Calculated properties

As measured, CNTi2 (alloy, Fm-3m) has a Young's modulus of 430 GPa (sound velocity) and a Poisson's ratio of 0.17 (sound velocity). When CNTi<sub>2</sub> (space group P4/mmm) is calculated with LDA, the density of states within about 0.4 eV of the Fermi level is 0.298 states/eV per atom, the shear modulus (Hill average) is 224.9 GPa, the Young's modulus (Hill average) is 543.1 GPa, the energy of mixing from TiN and TiC in the Fm-3m structure is -35.75 meV/atom, the Poisson's ratio (Hill average) is 0.207 and the longitudinal speed of sound in a polycrystal is 10.61 km/s.
We ran vdW-DF-C09 on GeBiSbTe4 (space group R3m) and found that its hole mass (harmonic mean over directions) is 0.134 m_e.